{"formula": "BiSbAs2Cl2", "sg": "P-6m2", "xc": "PBE+D3(BJ)", "ρ_calc [g cm⁻³]": 6.505, "⟨d_NN⟩ [Å]": 2.957, "cell parameter a [Å]": 3.364, "unit-cell parameter c [Å]": 14.36, "avg. NN distance at the Sb site (6 neighbors) [Å]": 2.871}
{"formula": "intermetallic PdHg2Zn", "sg": "Pmm2", "case": "(001) biaxial strain, ε_∥ = +3%, ε_⊥ = 0", "xc": "DFT-PBEsol", "near-Fermi-level density of states (DOS, window half-width ≈ 0.2 eV) [states/eV per atom]": 0.364, "mean in-plane stress (negative in compression) [GPa]": 5.688}
{"formula": "ordered In0.25Ga0.25Al0.5N", "sg": "I-4", "case": "uniaxial strain ∥ [100]: +2.4%", "xc": "PBE0@PBE", "calculated minimum direct band gap [eV]": 4.018}
{"formula": "CuS", "sg": "P42/mmc", "case": "-1.5% uniaxial strain along [110]", "xc": "r2SCAN+D4", "volume [Å^3/atom]": 17.6, "measured": "unstrained CuS (P63/mmc): volume = 17.01 Å³/atom (diffraction)"}
{"formula": "TiO2(B)", "case": "uniaxial strain ∥ [001]: +2.4%", "xc": "DFT-PBE", "calculated bandgap energy [eV]": 2.68, "measured": "TiO2 (TiO2 (B), C2/m): band gap = 3.0 eV (n-type)"}
{"formula": "cubic ZrOS", "case": "uniaxial ε_[111] = +1.5%, ε_⊥ = 0", "xc": "DFT-PBE", "strain energy E_s [meV/atom]": 2.164, "σ (uniaxial, tension positive) [GPa]": 2.864}
{"formula": "Hf5NbCN5", "sg": "P3m1", "case": "external pressure of 8 GPa", "xc": "DFT-PBE", "volume [Å^3/atom]": 11.4}
{"formula": "RuAsN", "sg": "Pmn21", "xc": "DFT-PBEsol", "remark": "without LO-TO splitting", "highest Γ-point phonon frequency [cm⁻¹]": 617}
{"formula": "HfTiS4", "sg": "P-3m1", "xc": "PBE+D3(BJ)", "wavenumber of the lowest-lying optical phonon at the Brillouin zone centre (negative if imaginary) [cm⁻¹]": 32.74}
{"formula": "ordered Hf0.25Zr0.25Ti0.5N", "sg": "R3m", "case": "(0001) biaxial strain, ε_∥ = +3%, ε_⊥ = 0", "xc": "DFT-PBE", "⟨d_NN⟩ [Å]": 2.235, "minimum first-shell coordination distance d_min of Zr [Å]": 2.292, "distance from Zr to its farthest first-shell neighbor [Å]": 2.336}
{"formula": "intermetallic AuCu", "sg": "P4/mmm", "case": "constrained to the NiCu lattice", "xc": "DFT-PBE", "near-Fermi-level density of states (DOS, window half-width ≈ 0.2 eV) [states/eV per atom]": 0.209, "average Fermi velocity [10⁵ m/s]": 12.08}
{"formula": "ordered InP0.5As0.5", "sg": "R3m", "xc": "DFT (LDA)", "remark": "doubtful: it includes the strain energy of another functional's geometry", "ΔH_f [eV/atom]": -0.18}
{"formula": "titanium molybdenum nitride (Ti3MoN2)", "sg": "Imm2", "xc": "PET-OMAD-S (machine-learned potential)", "volume [Å^3/atom]": 12.1}
{"formula": "ordered Cd0.5Zn0.5Se", "sg": "R3m", "xc": "Stillinger-Weber (force field)", "volume [Å^3/atom]": 25.1}
{"formula": "MgZnPI", "case": "sheet, +2% uniaxial strain in its plane, at right angles to a shortest lattice vector", "xc": "DFT (LDA)", "strain energy E_s [meV/atom]": 2.472, "σ_2D (uniaxial, tensile positive) [N/m]": 1.183}
{"formula": "lead tin selenide (Pb4SnSe5)", "sg": "I4/mmm", "case": "+2% biaxial strain parallel to (001)", "xc": "LAK", "calculated minimum direct band gap [eV]": 0.815}
{"formula": "Lu4Co2Ni11B4", "sg": "Cmmm", "xc": "DFT-PBE", "cell parameter a [Å]": 11.83, "lattice constant b [Å]": 12.06, "unit-cell parameter c [Å]": 3.834}
{"formula": "hafnium tin sulfide (HfSnS4)", "sg": "Imma", "xc": "MACE-MPA-0 (machine-learned potential)", "volume [Å^3/atom]": 23.9}
{"formula": "NbWTi2O8", "sg": "Cm", "xc": "PET-OMat-S (machine-learned potential)", "remark": "doubtful: it relaxed to a cell whose proportions differ from the given one's by over 8%", "bulk modulus [GPa]": 167}
{"formula": "ordered Sn0.5Ge0.5", "sg": "P63/mmc", "xc": "DFT-r2SCAN", "near-Fermi-level density of states (DOS, window half-width ≈ 0.2 eV) [states/eV per atom]": 0.501, "Hill shear modulus [GPa]": 20.63, "aggregate Young's modulus Y (VRH) [GPa]": 55.38, "relative energy E_rel (reference: P3m1 structure) [meV/atom]": 210.6, "Poisson's ratio (Voigt–Reuss–Hill average)": 0.342, "longitudinal wave velocity of the polycrystalline aggregate [km/s]": 3.611}
{"formula": "ordered In0.6Al0.4P", "sg": "I-4m2", "xc": "DFT-PBEsol", "electron effective mass [m0]": 0.16}
{"formula": "wurtzite InN", "sg": "P63mc", "xc": "AM05", "remark": "doubtful", "Hill shear modulus [GPa]": 54.58, "aggregate Young's modulus Y (VRH) [GPa]": 144.0, "c11 [GPa]": 212.9, "c12 [GPa]": 103.5, "c13 [GPa]": 85.14, "c33 [GPa]": 219.8, "measured": "C12 = 104 GPa (wurtzite, 300 K); InN (P63mc): C11 = 225 GPa (film, grazing-incidence inelastic x-ray scattering), C13 = 108 GPa (film, grazing-incidence inelastic x-ray scattering), C33 = 265 GPa (film, grazing-incidence inelastic x-ray scattering)"}
{"formula": "Y2GaN3", "sg": "Cm", "xc": "PBE0@PBE", "calculated minimum direct band gap [eV]": 3.474}
{"formula": "Rb4NaFeO4", "sg": "Pmmn", "xc": "PBE+U", "ΔH_f [eV/atom]": -1.44}